Crystal & Symmetry & Case & Theory & Remark & Result & lab value \\
\hline
tetragonal Au2AgSn & I-4m2, tetragonal & - & HSE06 & - & density of states within about 0.2 eV of the Fermi energy 0.242 states/eV per atom; average Fermi velocity 9.944 10⁵ m/s & - \\
rhombohedral Ge5Si3 & R3m, rhombohedral & uniaxial [11-20] strain of +2.4%, laterally clamped & PET-OMAD-S (machine-learned potential) & - & strain energy per atom 5.076 meV/atom; stress along the uniaxial loading direction (positive for tension) 3.098 GPa & - \\
hexagonal Y2S & P63mc, hexagonal & - & r2SCAN & - & atomic volume 26.1 Å^3/atom & - \\
trigonal Ag3O & P-31m, trigonal & - & r2SCAN & - & atomic volume 15.2 Å^3/atom & volume 15.16 Å³/atom (diffraction) \\
AgCuCdSnSe4 & I-4 & - & PBEsol & - & C44 24.61 GPa; polycrystalline Poisson's ratio ν (Hill average) 0.365; polycrystalline longitudinal sound velocity 3.726 km s⁻¹; polycrystalline shear wave velocity 1.720 km s⁻¹; Debye temperature from elastic constants 195.9 K & - \\
trigonal KAgTiF6 & P312, trigonal & - & SevenNet-0+D3(BJ) (machine-learned potential) & - & bulk modulus B 24 GPa & - \\
trigonal NiCu3Mg2 & P-3m1, trigonal & - & PET-OMat-S (machine-learned potential) & - & frequency of the lowest Γ-point optical mode (negative values denote imaginary frequencies) 50.24 cm-1 & - \\
tetragonal LiPdH & P4/mmm, tetragonal & - & optB88-vdW & - & calculated energy gap 0.00 eV & - \\
orthorhombic HfAu4Zn & Cmmm, orthorhombic & - & HSE03 & - & atomic volume 17.6 Å^3/atom & - \\
Cu2SnS3 & Cc & +1% uniaxial strain along [001] & PBEsol & - & cell length a 6.600 angstrom; unit-cell edge length b 11.36 angstrom; c 6.682 angstrom; density 4.830 g/cm^3; average nearest-neighbor distance 2.296 angstrom; distance from sulfur to the closest atom in its first coordination shell 2.267 angstrom & Cu2SnS3 (Cc): a = 6.653, b = 11.537, c = 6.665 Å (single crystal, single-crystal X-ray diffraction, on the paper's own axes); unstrained Cu2SnS3 (monoclinic, Cc): density 4.708 g/cm³ (X-ray density) \\
CrB-type YGe & - & under biaxial strain of +1.6% in the (001) plane, other dimensions fixed & PET-OMAD-S (machine-learned potential) & - & strain energy per atom 6.515 meV/atom; average in-plane normal stress (+ tensile, − compressive) 2.873 GPa & - \\
tetragonal Cd2Zn3Te5 & I-4m2, tetragonal & - & MACE-MPA-0 (machine-learned potential) & - & atomic volume 32.5 Å^3/atom & - \\
tetragonal BaGa3In & I4mm, tetragonal & - & PET-OMAD-S (machine-learned potential) & - & C44 10.65 GPa; polycrystalline Poisson's ratio ν (Hill average) 0.363; polycrystalline longitudinal sound velocity 3.159 km s⁻¹; polycrystalline shear wave velocity 1.466 km s⁻¹; Debye temperature from elastic constants 170.8 K & - \\
hexagonal WMoVC3 & P-6, hexagonal & - & HSE06 & without LO-TO splitting & ω_max(Γ) 684 cm-1 & - \\
monoclinic ScGaN2 & Cm, monoclinic & -2% uniaxial deformation along [010] & PET-OMAD-S (machine-learned potential) & - & strain energy per atom 2.955 meV/atom; stress along the uniaxial loading direction (positive for tension) -3.883 GPa & - \\
trigonal Li6NBr3 & P-3m1, trigonal & - & DD-RSH-CAM & - & calculated minimum vertical band gap 3.993 eV & - \\